Relaxed structures from a DFT study of interstitial B in Dy2O3 (Ia-3)

They can include metastable forms and reference structures, such as a clean host or a free molecule. Learned potentials proposed many of the starting structures, and made any amorphous part.

A periodic cell (BDy32O48, charge -3), relaxed in r2SCAN with forces of up to 0.37 eV/Å left:
81
Lattice="0 0 -10.5989 0 10.5989 0 10.5989 0 0" pbc="T T T"
Dy 0.011 0.015 -10.577
Dy 2.634 3.025 -10.577
Dy 7.944 7.636 -10.596
Dy 7.934 2.302 -10.546
Dy 10.581 5.354 -10.55
O 3.829 1.386 -9.591
O 1.481 6.721 -9.601
O 9.118 9.22 -9.56
O 6.783 3.945 -9.518
O 4.298 9.061 -9.303
O 9.552 1.519 -9.183
O 1.023 3.834 -9.228
O 6.368 6.774 -9.23
O 6.656 1.026 -9.124
O 3.951 4.266 -9.12
O 9.219 6.381 -9.056
O 1.414 9.508 -9.141
Dy 5.315 2.645 -8.297
Dy 0.032 7.952 -8.265
Dy 2.347 5.377 -8.001
Dy 3.064 10.563 -7.997
Dy 8.281 10.584 -7.961
Dy 7.656 5.272 -7.91
Dy 5.327 7.934 -7.628
Dy 0.063 2.632 -7.536
O 1.424 0.971 -7.061
O 4.399 1.374 -6.753
O 3.977 6.35 -6.812
O 6.694 9.502 -6.816
O 6.382 3.773 -6.656
O 9.271 4.242 -6.711
O 1.09 6.8 -6.672
O 9.537 9.082 -6.713
O 1.667 4.019 -6.53
O 9.026 1.334 -6.406
O 6.822 6.647 -6.373
O 3.837 9.182 -6.366
Dy 0.055 0.043 -5.388
Dy 2.745 2.368 -5.419
Dy 5.333 5.292 -5.301
Dy 2.649 7.592 -5.305
Dy 8.013 8.235 -5.31
Dy 5.334 10.558 -5.293
Dy 8.008 2.956 -5.248
Dy 0.169 4.957 -5.123
O 3.92 3.938 -4.29
O 9.157 6.604 -4.265
O 1.51 9.217 -4.296
O 6.835 1.344 -4.243
B 0.93 1.985 -4.206
O 4.268 6.773 -3.933
O 6.376 9.05 -3.94
O 4.041 0.991 -3.818
O 6.657 4.272 -3.79
O 1.417 6.324 -3.797
O 9.188 9.408 -3.822
O 9.373 3.843 -3.748
O 10.578 1.115 -3.505
Dy 5.313 2.622 -3.013
Dy 0.023 7.942 -3.032
Dy 2.195 0.188 -2.785
Dy 7.718 0.002 -2.671
Dy 2.981 5.195 -2.688
Dy 8.257 5.358 -2.644
Dy 5.262 7.977 -2.334
Dy 10.53 2.758 -2.112
O 3.892 9.599 -1.558
O 6.632 6.395 -1.487
O 6.347 1.51 -1.378
O 4.273 3.784 -1.372
O 1.382 4.385 -1.362
O 9.536 6.845 -1.361
O 1.006 9.143 -1.404
O 9.125 1.01 -1.294
O 3.79 6.659 -1.066
O 6.798 9.241 -1.068
O 1.468 1.428 -0.965
O 9.017 4.022 -0.93
Dy 5.283 0.018 -0.08
Dy 2.626 8.323 -0.092
Dy 5.302 5.31 -0.015

A periodic cell (BDy32O48, charge -2, atomic moments summing to 0.6 μB), relaxed in r2SCAN with forces of up to 0.41 eV/Å left:
81
Lattice="0 0 -10.5989 0 10.5989 0 10.5989 0 0" pbc="T T T"
Dy 0.005 0.009 -10.578
Dy 7.925 2.302 -10.56
Dy 2.641 3.02 -10.58
Dy 10.584 5.36 -10.555
Dy 7.939 7.632 -10.595
O 3.83 1.382 -9.591
O 1.49 6.712 -9.576
O 9.111 9.224 -9.551
O 6.779 3.943 -9.527
O 4.291 9.062 -9.296
O 9.547 1.515 -9.196
O 1.022 3.836 -9.229
O 6.358 6.774 -9.232
O 6.666 1.025 -9.124
O 3.94 4.263 -9.109
O 9.219 6.38 -9.065
O 1.402 9.511 -9.128
Dy 5.321 2.644 -8.308
Dy 0.02 7.949 -8.267
Dy 2.329 5.352 -7.983
Dy 3.053 10.569 -8.001
Dy 8.289 10.591 -7.951
Dy 7.648 5.278 -7.924
Dy 0.044 2.636 -7.586
Dy 5.322 7.936 -7.627
O 1.429 1.014 -7.039
O 4.389 1.389 -6.751
O 3.961 6.345 -6.81
O 6.693 9.513 -6.813
O 6.377 3.778 -6.663
O 9.265 4.243 -6.729
O 1.063 6.781 -6.651
O 9.541 9.082 -6.707
O 1.614 3.974 -6.485
O 9.082 1.348 -6.382
O 6.819 6.652 -6.376
O 3.827 9.189 -6.368
Dy 2.77 2.372 -5.443
Dy 0.06 10.59 -5.383
Dy 7.994 2.966 -5.258
Dy 5.339 5.301 -5.299
Dy 2.659 7.593 -5.301
Dy 7.998 8.243 -5.312
Dy 5.329 10.556 -5.298
Dy 0.124 5.09 -5.168
O 6.83 1.345 -4.251
O 3.923 3.94 -4.299
O 9.156 6.613 -4.274
O 1.525 9.224 -4.281
B 0.972 1.936 -4.139
O 4.267 6.777 -3.937
O 6.37 9.057 -3.939
O 4.012 1.015 -3.833
O 9.425 3.84 -3.798
O 6.672 4.266 -3.794
O 1.413 6.341 -3.791
O 9.197 9.422 -3.833
O 0.011 1.115 -3.512
Dy 5.316 2.629 -3.011
Dy 0.021 7.947 -3.019
Dy 2.247 0.125 -2.73
Dy 2.98 5.199 -2.688
Dy 7.701 10.596 -2.67
Dy 8.264 5.344 -2.647
Dy 5.268 7.964 -2.332
Dy 10.527 2.761 -2.1
O 3.892 9.597 -1.556
O 6.639 6.383 -1.493
O 6.343 1.499 -1.382
O 4.265 3.781 -1.376
O 1.384 4.377 -1.364
O 9.538 6.848 -1.365
O 1.028 9.143 -1.401
O 9.129 1.011 -1.311
O 3.789 6.66 -1.067
O 6.793 9.235 -1.07
O 1.469 1.418 -0.977
O 9.019 4.023 -0.944
Dy 5.291 0.012 -0.064
Dy 2.634 8.31 -0.069
Dy 5.298 5.307 -0.019

A periodic cell (BDy32O48, charge -2, atomic moments summing to 0.7 μB), relaxed in r2SCAN with forces of up to 0.22 eV/Å left:
81
Lattice="0 0 -10.5989 0 10.5989 0 10.5989 0 0" pbc="T T T"
Dy 5.249 0.024 -10.567
Dy 7.947 2.343 -10.558
Dy 2.676 8.283 -10.582
O 1.51 6.647 -9.578
O 9.081 9.195 -9.555
O 3.752 1.384 -9.533
O 6.78 3.969 -9.543
O 9.56 1.441 -9.266
O 1.074 3.766 -9.254
O 6.381 6.825 -9.29
O 3.927 4.252 -9.158
O 9.239 6.346 -9.155
O 4.259 9.114 -9.215
O 1.344 9.537 -9.154
O 6.657 1.063 -9.069
Dy 5.287 2.664 -8.297
Dy 0.003 7.95 -8.324
Dy 2.323 5.283 -7.993
Dy 7.632 5.335 -7.986
Dy 2.954 10.579 -7.965
Dy 8.318 10.586 -7.964
Dy 0.013 2.592 -7.657
Dy 5.359 7.962 -7.64
O 9.236 4.23 -6.863
O 3.987 6.317 -6.864
O 1.404 1.061 -6.822
O 6.701 9.556 -6.787
O 4.274 1.475 -6.698
O 6.359 3.806 -6.694
O 1.062 6.78 -6.729
O 9.567 9.09 -6.686
O 9.127 1.372 -6.41
O 1.513 3.919 -6.4
O 6.846 6.692 -6.357
O 3.842 9.201 -6.4
Dy 0.002 5.28 -5.361
Dy 2.695 7.563 -5.355
Dy 2.67 2.317 -5.34
Dy 7.967 2.936 -5.325
Dy 5.354 5.311 -5.322
Dy 8.019 8.323 -5.255
Dy 0.023 10.567 -5.253
Dy 5.303 10.588 -5.316
O 6.706 1.422 -4.287
O 3.837 3.937 -4.298
O 9.137 6.636 -4.282
O 1.708 9.182 -4.303
O 1.137 1.555 -3.977
O 9.553 3.791 -3.979
O 4.287 6.78 -3.952
O 1.454 6.219 -3.932
O 6.341 9.115 -3.904
O 3.942 1.051 -3.818
O 6.686 4.253 -3.835
B 9.447 9.725 -3.405
Dy 5.286 2.675 -3.024
Dy 0.168 7.83 -2.942
Dy 3.006 5.272 -2.679
Dy 8.321 5.281 -2.684
Dy 2.309 10.582 -2.693
Dy 7.44 0.073 -2.549
Dy 10.547 2.584 -2.37
Dy 5.277 7.968 -2.305
O 9.122 9.243 -2.084
O 6.682 6.348 -1.559
O 1.367 4.214 -1.545
O 3.928 9.591 -1.496
O 9.1 1.217 -1.435
O 4.237 3.812 -1.392
O 9.619 6.632 -1.398
O 1.203 9.025 -1.385
O 6.258 1.589 -1.309
O 1.422 1.328 -1.085
O 9.087 3.929 -1.05
O 3.807 6.666 -1.069
O 6.618 9.215 -0.937
Dy 10.432 10.452 -0.257
Dy 8.023 7.665 -0.174
Dy 2.616 2.95 -0.051
Dy 0.003 5.25 -0.024
Dy 5.319 5.316 -0.025

A periodic cell (BDy32O48, charge -3), relaxed in r2SCAN with forces of up to 0.44 eV/Å left:
81
Lattice="0 0 -10.5989 0 10.5989 0 10.5989 0 0" pbc="T T T"
Dy 5.321 0.068 -10.598
Dy 8.008 2.369 -10.586
Dy 10.579 10.481 -10.586
Dy 2.703 8.287 -10.464
O 3.827 1.453 -9.545
O 6.83 3.977 -9.538
O 1.659 6.676 -9.363
O 8.936 9.334 -9.39
O 9.514 1.557 -9.181
O 1.09 3.861 -9.241
O 9.279 6.397 -9.185
O 6.395 6.877 -9.245
O 4.36 9.249 -9.155
O 6.656 1.122 -9.084
O 3.968 4.301 -9.095
O 1.421 9.68 -8.885
Dy 0.028 8.03 -8.368
Dy 5.316 2.725 -8.282
Dy 7.651 5.386 -8.013
Dy 3.043 0.087 -7.911
Dy 8.254 0.089 -7.9
Dy 2.339 5.284 -7.91
Dy 0.023 2.686 -7.655
Dy 5.329 7.999 -7.619
O 9.21 4.257 -6.862
O 3.943 6.395 -6.789
O 6.64 9.62 -6.755
O 1.406 1.129 -6.749
O 6.345 3.89 -6.683
O 1.007 6.825 -6.688
O 9.553 9.142 -6.665
O 4.283 1.599 -6.604
O 6.786 6.715 -6.373
O 9.141 1.428 -6.301
O 1.476 3.931 -6.324
O 3.811 9.276 -6.316
Dy 10.567 5.306 -5.368
Dy 0.018 0.028 -5.308
Dy 7.933 3.02 -5.327
Dy 5.28 5.351 -5.28
Dy 2.623 7.626 -5.335
Dy 7.932 8.341 -5.326
Dy 5.275 0.037 -5.238
Dy 2.629 2.363 -5.229
O 9.008 6.63 -4.359
O 6.786 1.412 -4.254
O 3.768 4.015 -4.222
O 1.488 9.222 -4.24
O 9.536 3.78 -3.96
O 1.389 6.253 -4.004
O 1.039 1.497 -3.893
O 4.245 6.884 -3.92
O 6.343 9.149 -3.921
O 9.181 9.604 -3.906
O 6.612 4.244 -3.844
O 3.897 1.077 -3.741
Dy 10.53 7.872 -3.148
Dy 5.252 2.708 -2.968
Dy 8.247 5.236 -2.668
Dy 7.665 0.037 -2.639
Dy 2.907 5.518 -2.559
Dy 2.248 10.572 -2.566
Dy 0.003 2.677 -2.266
Dy 5.322 8.001 -2.273
O 9.377 6.656 -1.579
O 9.213 1.115 -1.48
O 1.404 4.26 -1.521
O 6.671 6.369 -1.539
O 1.324 7.301 -1.469
O 3.938 9.606 -1.465
O 6.358 1.575 -1.371
O 4.254 3.891 -1.366
O 9.137 3.95 -1.057
O 6.804 9.296 -1.06
O 1.498 1.403 -1.029
O 3.965 6.738 -0.983
B 0.645 8.533 -0.965
Dy 0.19 5.657 -0.185
Dy 8.147 7.729 -0.116
Dy 2.644 3.043 -0.003
Dy 5.362 5.374 -0.005

A periodic cell (BDy64O96, charge -3), relaxed in r2SCAN with forces of up to 0.24 eV/Å left:
161
Lattice="-10.5989 -10.5989 0 -10.5989 0 -10.5989 0 -10.5989 -10.5989" pbc="T T T"
O -12.089 -11.963 -20.176
O -14.831 -14.398 -19.822
O -17.237 -16.961 -19.689
Dy -13.594 -15.916 -18.559
Dy -12.901 -10.586 -18.567
Dy -15.893 -13.244 -18.196
Dy -10.586 -7.922 -18.24
O -17.265 -14.848 -17.377
O -14.521 -11.626 -17.403
O -9.23 -9.564 -17.418
O -16.949 -19.718 -17.259
O -14.864 -17.408 -17.287
O -11.647 -12.106 -17.319
O -14.433 -14.549 -16.964
O -12.099 -9.217 -16.967
O -19.732 -17.317 -16.889
Dy -13.262 -18.247 -15.925
Dy -21.191 -15.897 -15.894
Dy -15.914 -15.924 -15.91
Dy -18.547 -13.592 -15.902
Dy -13.275 -12.911 -15.941
Dy -15.878 -10.568 -15.879
Dy -10.612 -10.619 -15.911
Dy -5.333 -10.644 -15.873
Dy -7.978 -8.346 -15.872
O -12.182 -14.618 -14.992
O -14.421 -19.86 -14.873
O -17.431 -17.297 -14.861
O -9.127 -12.028 -14.877
O -14.381 -9.207 -14.845
O -11.656 -17.449 -14.58
O -9.205 -14.996 -14.636
O -14.592 -17.027 -14.456
O -16.943 -14.428 -14.532
O -14.871 -12.098 -14.548
O -12.03 -11.653 -14.529
O -9.584 -9.157 -14.521
O -11.64 -6.81 -14.524
O -19.819 -14.854 -14.383
O -6.705 -9.599 -14.382
Dy -10.669 -13.388 -13.758
Dy -15.932 -18.588 -13.601
Dy -12.972 -15.993 -13.292
Dy -2.976 -10.595 -13.252
Dy -18.199 -15.907 -13.248
Dy -8.351 -10.697 -13.176
Dy -13.536 -10.616 -13.248
Dy -12.877 -5.308 -13.244
Dy -10.588 -18.523 -12.904
Dy -15.891 -13.253 -12.923
Dy -5.276 -13.239 -12.878
Dy -10.597 -7.993 -12.892
O -14.59 -14.882 -12.163
O -11.849 -14.572 -12.179
O -11.952 -20.163 -12.099
O -9.192 -16.978 -12.124
O -9.256 -13.954 -12.096
O -17.274 -11.644 -12.102
O -6.643 -11.642 -12.077
O -11.995 -9.513 -12.093
O -9.223 -6.35 -12.105
O -20.148 -12.088 -11.975
O -14.865 -9.102 -11.973
O -4.221 -9.078 -11.985
O -6.337 -6.8 -11.983
O -11.61 -3.802 -11.967
O -12.068 -17.294 -11.692
O -14.414 -11.968 -11.683
O -9.094 -9.236 -11.659
O -17.406 -14.522 -11.649
O -6.607 -14.516 -11.596
B -9.907 -12.683 -11.602
O -3.773 -11.957 -11.636
O -12.087 -6.67 -11.633
Dy -10.413 -15.572 -10.793
Dy -13.076 -13.512 -10.706
Dy -7.955 -18.187 -10.6
Dy -15.863 -15.863 -10.617
Dy -18.54 -12.901 -10.615
Dy -10.607 -10.753 -10.582
Dy -15.881 -10.606 -10.617
Dy -5.288 -10.574 -10.596
Dy -13.228 -8.315 -10.587
Dy -2.607 -8.254 -10.618
Dy -7.942 -7.625 -10.617
Dy -15.863 -5.32 -10.603
Dy -10.59 -5.317 -10.607
Dy -13.237 -2.996 -10.601
Dy -7.88 -12.983 -10.455
O -17.398 -9.237 -9.564
O -6.76 -9.186 -9.552
O -3.783 -6.648 -9.566
O -9.096 -3.93 -9.591
O -14.376 -6.693 -9.538
O -12.242 -11.927 -9.389
O -8.951 -14.568 -9.349
O -14.81 -14.375 -9.265
O -9.519 -17.382 -9.235
O -11.916 -14.846 -9.192
O -16.941 -12.102 -9.242
O -6.228 -11.997 -9.157
O -11.698 -9.079 -9.181
O -1.03 -9.105 -9.24
O -9.536 -6.804 -9.248
O -14.553 -9.568 -9.101
O -3.904 -9.515 -9.102
O -6.654 -6.328 -9.125
O -11.965 -4.262 -9.11
O -9.218 -1.047 -9.117
O -9.18 -11.571 -8.886
Dy -10.563 -13.219 -8.343
Dy -15.901 -7.969 -8.295
Dy -5.273 -7.908 -8.295
Dy -10.596 -2.65 -8.326
Dy -18.201 -10.603 -7.963
Dy -8.276 -5.306 -7.985
Dy -2.933 -5.248 -8.012
Dy -8.266 -15.957 -7.894
Dy -12.937 -10.575 -7.898
Dy -7.552 -10.561 -7.917
Dy -10.577 -7.994 -7.633
Dy -5.263 -2.655 -7.639
O -11.99 -6.414 -6.868
O -14.549 -11.647 -6.762
O -1.358 -6.327 -6.806
O -6.649 -4.261 -6.825
O -9.563 -3.816 -6.752
O -9.18 -9.516 -6.742
O -4.232 -6.753 -6.681
O -9.562 -14.414 -6.622
O -11.63 -12.095 -6.63
O -6.3 -9.037 -6.635
O -9.082 -6.673 -6.399
O -3.773 -3.913 -6.366
O -6.801 -1.385 -6.378
O -6.77 -11.961 -6.302
O -12.044 -9.233 -6.292
Dy -10.625 -5.349 -5.389
Dy -13.225 -12.902 -5.3
Dy -10.557 -10.605 -5.308
Dy -7.932 -8.236 -5.274
Dy -2.643 -7.593 -5.312
Dy -5.294 -5.277 -5.289
Dy -7.963 -3.023 -5.346
O -9.077 -11.974 -4.235
O -6.787 -6.61 -4.23
O -1.488 -3.926 -4.24
O -9.523 -9.098 -3.917
O -6.343 -3.739 -3.934
O -4.224 -1.497 -3.917
O -11.947 -11.639 -3.787
O -6.656 -9.524 -3.785
O -3.91 -6.321 -3.808
Dy -10.584 -13.244 -2.991
Dy -5.304 -7.904 -2.976
Dy -8.28 -10.581 -2.65
Dy -7.689 -5.123 -2.578
O -3.861 -4.256 -1.494
O -6.343 -6.761 -1.369
O -9.092 -9.229 -1.039
Dy -10.589 -10.588 -0.012

A periodic cell (BDy64O96, charge -2, atomic moments summing to 0.7 μB), relaxed in r2SCAN:
161
Lattice="-10.5989 -10.5989 0 -10.5989 0 -10.5989 0 -10.5989 -10.5989" pbc="T T T"
O -12.124 -12.001 -20.142
O -14.829 -14.402 -19.887
O -17.28 -16.962 -19.741
Dy -13.578 -15.892 -18.591
Dy -12.908 -10.608 -18.578
Dy -15.877 -13.26 -18.259
Dy -10.613 -7.987 -18.252
O -17.24 -14.884 -17.453
O -14.521 -11.661 -17.406
O -9.242 -9.568 -17.401
O -16.968 -19.701 -17.288
O -14.843 -17.412 -17.291
O -11.643 -12.103 -17.279
O -19.703 -17.296 -16.991
O -14.388 -14.535 -16.976
O -12.102 -9.242 -16.956
Dy -13.249 -18.25 -15.887
Dy -15.88 -15.913 -15.931
Dy -10.619 -15.899 -15.905
Dy -18.513 -13.632 -15.931
Dy -13.252 -12.91 -15.92
Dy -15.901 -10.625 -15.902
Dy -10.612 -10.605 -15.914
Dy -5.312 -10.587 -15.887
Dy -7.967 -8.297 -15.916
O -14.521 -19.763 -14.853
O -17.399 -17.274 -14.876
O -12.106 -14.516 -14.857
O -9.118 -11.976 -14.857
O -14.389 -9.244 -14.863
O -11.671 -17.374 -14.535
O -19.752 -14.976 -14.505
O -16.903 -14.423 -14.539
O -14.841 -12.11 -14.53
O -9.574 -9.108 -14.54
O -11.639 -6.83 -14.546
O -14.54 -16.921 -14.406
O -9.244 -14.854 -14.4
O -11.977 -11.644 -14.416
O -6.713 -9.549 -14.397
Dy -15.939 -18.515 -13.597
Dy -10.614 -13.248 -13.599
Dy -21.034 -13.374 -13.502
Dy -18.191 -15.907 -13.255
Dy -12.923 -15.89 -13.251
Dy -13.589 -10.608 -13.256
Dy -8.322 -10.599 -13.252
Dy -12.884 -5.33 -13.26
Dy -3.176 -10.518 -13.116
Dy -10.663 -18.602 -12.948
Dy -15.897 -13.25 -12.911
Dy -5.344 -13.232 -12.879
Dy -10.601 -7.961 -12.907
O -9.256 -16.967 -12.118
O -14.532 -14.85 -12.077
O -17.218 -11.632 -12.086
O -6.742 -11.628 -12.082
O -11.968 -9.584 -12.097
O -9.223 -6.362 -12.1
O -12.115 -19.958 -12.012
O -11.651 -14.383 -11.975
O -19.985 -12.167 -11.962
O -9.587 -12.098 -11.969
O -14.845 -9.11 -11.973
O -6.362 -6.766 -11.954
O -11.598 -3.988 -11.972
O -4.371 -9.007 -11.886
O -17.384 -14.521 -11.653
O -12.136 -17.207 -11.628
O -6.823 -14.539 -11.637
O -14.384 -11.975 -11.647
O -9.108 -9.23 -11.639
O -12.091 -6.736 -11.644
O -4.016 -11.982 -11.515
Dy -13.193 -2.933 -10.757
Dy -7.993 -18.251 -10.638
Dy -10.612 -15.905 -10.622
Dy -13.249 -13.59 -10.591
Dy -18.514 -12.915 -10.564
Dy -7.98 -12.911 -10.595
Dy -15.886 -10.607 -10.594
Dy -10.608 -10.603 -10.585
Dy -5.382 -10.571 -10.55
Dy -13.246 -8.315 -10.595
Dy -7.957 -7.602 -10.587
Dy -10.604 -5.342 -10.576
Dy -5.311 -5.282 -10.579
Dy -2.677 -8.232 -10.542
O -9.121 -14.532 -9.564
O -17.404 -9.239 -9.577
O -14.408 -6.683 -9.577
O -12.105 -11.971 -9.544
O -6.857 -9.204 -9.491
O -3.836 -6.619 -9.498
O -9.092 -3.949 -9.544
O -9.566 -17.407 -9.256
O -14.86 -14.372 -9.206
O -16.914 -12.078 -9.197
O -6.393 -12.102 -9.223
O -11.637 -9.106 -9.227
O -1.069 -9.146 -9.242
O -9.533 -6.821 -9.203
O -11.979 -14.854 -9.099
O -9.246 -11.652 -9.092
O -14.526 -9.557 -9.088
O -3.965 -9.533 -9.063
O -6.681 -6.329 -9.094
O -11.97 -4.252 -9.134
O -9.254 -1.056 -9.139
Dy -10.612 -13.252 -8.277
Dy -15.91 -7.952 -8.304
Dy -5.321 -7.932 -8.26
Dy -10.603 -2.645 -8.316
Dy -8.293 -15.918 -7.984
Dy -18.24 -10.607 -7.978
Dy -12.901 -10.6 -7.913
Dy -7.628 -10.609 -7.913
Dy -8.294 -5.297 -7.933
Dy -3.001 -5.271 -7.921
Dy -10.591 -7.965 -7.587
Dy -5.284 -2.627 -7.567
O -14.524 -11.625 -6.755
O -9.195 -9.518 -6.8
O -1.382 -6.377 -6.83
O -11.973 -6.335 -6.805
O -6.665 -4.25 -6.783
O -9.549 -14.426 -6.705
O -11.654 -12.101 -6.657
O -6.317 -9.125 -6.658
O -4.269 -6.776 -6.651
O -9.562 -3.795 -6.672
O -6.753 -12.003 -6.378
O -12.085 -9.21 -6.38
O -9.104 -6.653 -6.326
O -3.792 -3.902 -6.306
O -6.821 -1.368 -6.345
Dy -10.598 -15.917 -5.331
Dy -7.928 -8.276 -5.3
Dy -2.652 -7.622 -5.312
Dy -5.286 -5.276 -5.268
Dy -7.962 -2.993 -5.299
Dy -13.198 -12.876 -5.219
Dy -10.577 -10.622 -5.226
O -8.906 -12.009 -4.28
O -6.778 -6.658 -4.252
O -1.476 -3.974 -4.255
O -9.46 -9.043 -3.941
O -6.375 -3.8 -3.918
O -4.288 -1.472 -3.877
O -6.636 -9.557 -3.803
O -3.922 -6.371 -3.81
B -11.769 -11.48 -3.376
Dy -5.294 -7.961 -2.996
Dy -8.278 -10.621 -2.667
Dy -7.629 -5.316 -2.651
O -1.492 -1.359 -2.049
O -3.933 -4.254 -1.558
O -6.364 -6.816 -1.387
O -9.186 -9.267 -1.067
Dy -0.172 -0.139 -0.246
Dy -5.29 -5.301 -0.022

A periodic cell (BDy32O48, charge -1), relaxed in r2SCAN with forces of up to 0.31 eV/Å left:
81
Lattice="0 0 -10.5989 0 10.5989 0 10.5989 0 0" pbc="T T T"
Dy 0.021 0.075 -10.552
Dy 7.971 2.371 -10.588
Dy 2.651 3.043 -10.594
Dy 5.332 5.333 -10.594
Dy 2.807 8.251 -10.413
O 3.806 1.438 -9.54
O 6.817 3.966 -9.523
O 1.526 6.699 -9.453
O 9.128 9.277 -9.542
O 9.538 1.544 -9.201
O 1.035 3.856 -9.25
O 6.363 6.852 -9.226
O 6.681 1.102 -9.091
O 3.937 4.29 -9.092
O 9.241 6.389 -9.142
O 4.379 9.24 -9.146
O 1.415 9.578 -8.947
Dy 5.306 2.699 -8.278
Dy 0.014 7.991 -8.272
Dy 7.62 5.352 -7.961
Dy 8.29 0.038 -7.947
Dy 3.02 0.061 -7.908
Dy 2.308 5.312 -7.936
Dy 0.003 2.682 -7.623
Dy 5.31 7.987 -7.586
O 1.381 1.104 -6.772
O 9.206 4.251 -6.832
O 3.918 6.379 -6.789
O 6.662 9.612 -6.78
O 6.333 3.86 -6.663
O 1.014 6.808 -6.67
O 9.54 9.134 -6.672
O 4.268 1.567 -6.625
O 1.483 3.939 -6.352
O 6.774 6.707 -6.355
O 9.101 1.401 -6.342
O 3.81 9.267 -6.311
Dy -0.001 0.034 -5.295
Dy 5.295 0.039 -5.264
Dy 2.637 2.361 -5.267
Dy 7.926 3.011 -5.307
Dy 5.279 5.338 -5.281
Dy 10.575 5.285 -5.345
Dy 2.629 7.623 -5.312
Dy 7.909 8.344 -5.321
O 9 6.63 -4.338
O 6.786 1.41 -4.237
O 3.774 3.995 -4.222
O 1.48 9.231 -4.234
O 1.372 6.267 -3.951
O 1.043 1.521 -3.914
O 9.53 3.798 -3.938
O 4.242 6.865 -3.917
O 6.337 9.151 -3.917
O 9.168 9.603 -3.893
O 3.904 1.079 -3.764
O 6.637 4.269 -3.809
Dy 10.496 7.863 -3.176
Dy 5.274 2.704 -2.971
Dy 2.315 0.031 -2.624
Dy 7.651 0.038 -2.633
Dy 8.256 5.296 -2.65
Dy 2.95 5.442 -2.598
Dy 0.003 2.692 -2.299
Dy 5.312 7.994 -2.286
O 9.224 1.137 -1.471
O 1.382 4.29 -1.504
O 6.678 6.371 -1.499
O 9.441 6.789 -1.455
O 1.405 7.574 -1.526
O 3.949 9.587 -1.465
O 6.361 1.572 -1.365
O 4.245 3.857 -1.362
B 0.977 8.828 -1.249
O 1.503 1.411 -1.044
O 9.13 3.986 -1.032
O 3.944 6.698 -1
O 6.803 9.288 -1.041
Dy 0.064 5.45 -0.082
Dy 5.311 0.076 0
Dy 7.975 7.664 -0.033

A periodic cell (BDy32O48, charge -2, net moment 1 μB), relaxed in HSE06 with forces of up to 0.35 eV/Å left:
81
Lattice="0 0 -10.5989 0 10.5989 0 10.5989 0 0" pbc="T T T"
Dy 5.251 0.027 -10.568
Dy 7.946 2.346 -10.552
Dy 2.676 8.279 -10.58
O 1.511 6.644 -9.578
O 9.079 9.195 -9.555
O 3.75 1.383 -9.531
O 6.779 3.971 -9.54
O 9.568 1.438 -9.272
O 1.077 3.763 -9.256
O 6.383 6.829 -9.291
O 3.931 4.252 -9.159
O 9.243 6.348 -9.152
O 4.26 9.113 -9.216
O 1.341 9.543 -9.156
O 6.655 1.063 -9.065
Dy 5.285 2.666 -8.29
Dy 0.006 7.951 -8.321
Dy 2.327 5.281 -7.991
Dy 7.636 5.338 -7.985
Dy 2.951 10.579 -7.961
Dy 8.317 10.588 -7.963
Dy 0.017 2.59 -7.659
Dy 5.363 7.963 -7.64
O 9.238 4.227 -6.867
O 3.991 6.318 -6.869
O 1.402 1.059 -6.821
O 6.702 9.558 -6.786
O 4.276 1.475 -6.695
O 6.361 3.807 -6.692
O 1.062 6.781 -6.728
O 9.571 9.091 -6.684
O 9.123 1.373 -6.41
O 1.515 3.92 -6.398
O 6.852 6.693 -6.355
O 3.839 9.199 -6.402
Dy 10.597 5.279 -5.365
Dy 2.693 7.563 -5.357
Dy 2.671 2.317 -5.341
Dy 7.967 2.935 -5.326
Dy 5.355 5.314 -5.322
Dy 8.021 8.329 -5.253
Dy 0.017 10.575 -5.252
Dy 5.3 10.583 -5.314
O 6.71 1.419 -4.289
O 3.834 3.941 -4.3
O 9.136 6.64 -4.279
O 1.695 9.185 -4.315
O 1.136 1.561 -3.977
O 9.555 3.789 -3.981
O 4.286 6.782 -3.955
O 1.45 6.216 -3.931
O 6.344 9.111 -3.903
O 3.941 1.048 -3.815
O 6.684 4.252 -3.833
B 9.443 9.724 -3.397
Dy 5.283 2.673 -3.026
Dy 0.175 7.827 -2.949
Dy 3.005 5.274 -2.679
Dy 8.318 5.277 -2.686
Dy 2.304 10.578 -2.696
Dy 7.436 0.079 -2.553
Dy 10.55 2.584 -2.369
Dy 5.268 7.971 -2.309
O 9.119 9.238 -2.078
O 6.679 6.351 -1.568
O 1.364 4.215 -1.548
O 3.927 9.594 -1.495
O 9.097 1.214 -1.442
O 4.239 3.812 -1.391
O 9.624 6.636 -1.402
O 1.203 9.015 -1.384
O 6.255 1.597 -1.304
O 1.427 1.325 -1.081
O 9.085 3.929 -1.051
O 3.803 6.664 -1.07
O 6.624 9.214 -0.94
Dy 10.437 10.451 -0.258
Dy 8.023 7.658 -0.17
Dy 2.619 2.949 -0.052
Dy 0.003 5.247 -0.019
Dy 5.32 5.318 -0.027
